DFT results

With r2SCAN, we obtain for Ni2RhP in Cmcm, no. 63 an average volume per atom of 11.5 Å³ per atom.

With r2SCAN, we obtain for the (211) surface of α-ZrSi in Pnma a surface energy per unit area of 1.81 J m⁻².

With r2SCAN, we obtain for TiMoN2 in Pnma, no. 62 an average volume per atom of 9.7 Å³ per atom.

Calculations on Rb2Ge2Se5 in R3, no. 146 with r2SCAN+rVV10 yield an average volume per atom of 34.6 Å³ per atom.

With the study of doping limits (r2SCAN+rVV10, against HSE06's band edges), we obtain for MgCdTe2 in P-3m1 a p-type doping limit above the VBM of -0.08 eV and a CBM energy minus n-type Fermi-level pinning energy of -0.61 eV.

With r2SCAN+rVV10, we obtain for the (210) facet of B2 LaAs (remark: perhaps lowered by a distortion) a surface energy per unit area of 0.86 J m⁻².

With r2SCAN, we obtain for the (11-21) surface of MgZrRh2 in P63/mmc a WF of 3.91 eV.

Calculations on K2ZnTe2 in P42/mcm, no. 132 with r2SCAN+rVV10 yield a net magnetization of 0.00 Bohr magnetons per atom.

Calculations on Ba5Ru2O10 in P63/mmc, no. 194 with r2SCAN yield a bulk modulus B of 89 GPa.

Calculations on ordered ZrFeGe0.5Si0.5 in P-6, no. 174 with r2SCAN yield a mass density of 6.95 g/cm3, an E_hull (compound itself excluded from the hull) of 23 meV/atom, a cohesive energy of the solid of 5.51 eV/atom and a density of states at the Fermi level of 0.39 per eV per atom.

With r2SCAN, we obtain for Co2GaSb in C2/m, no. 12 a shear modulus G of 82 GPa and a modulus of elasticity in tension of 207 GPa.

With r2SCAN, we obtain for ordered CaSe0.5S0.5 in P63/mmc, no. 194 an E_f of -2.35 eV/atom.

Calculations on TlBa6In2Ta3O18 in I4/m, no. 87 with r2SCAN yield an E_f of -2.88 eV/atom.

With HSE06, we obtain for Ca2MnAsN in P4/mmm, no. 123 a calculated minimum direct band gap of 0.65 eV.

Calculations on TiTa2Co3Si2P in Imm2 with r2SCAN+rVV10 yield a calculated bandgap of 1.45 eV.

With r2SCANh, we obtain for half-Heusler ThNiSn a calculated minimum direct band gap of 0.87 eV, a mass density of 9.68 g/cm3 and an E_hull (compound itself excluded from the hull) of -138 meV/atom.

With HSEsol, we obtain for ordered Sc0.2Al0.8N in R3m, no. 160 a calculated bandgap of 2.62 eV. Measurements on Sc0.2Al0.8N (wurtzite, P63mc) find a band gap of 5.4 eV (film, optical absorption).

Calculations on La2PF2 in P-3m1, no. 164 with PBEsol yield a mass density of 5.71 g/cm3, an E_hull (compound itself excluded from the hull) of 14 meV/atom and a density of states at the Fermi level of 0.43 per eV per atom.

With r2SCAN, we obtain for the (010) facet of Ga6Ge2BiAs3 in Cm, no. 8 a WF of 4.59 eV.

With r2SCAN+D4, we obtain for TaNb8C3P5SBr in P3m1 an energy per unit area required to peel a layer from the bulk of 28.6 meV Å⁻² and an exfoliation energy per unit area without the van der Waals term of 13.8 meV Å⁻².

Calculations on Mg5Zn4O9 in C2/m, no. 12 with r2SCAN yield an E_f of -2.33 eV/atom.

With r2SCAN, we obtain for the (010) surface of Fe12CN2 in C2/c a surface energy per unit area of 2.21 J m⁻².

Calculations on CuFeMo2O8 in C2/c, no. 15 with HSE06 yield a net magnetization of 0.00 Bohr magnetons per atom.

Calculations on PaCo5H2 in Cmmm, no. 65 with r2SCAN yield a net magnetization of 0.79 Bohr magnetons per atom.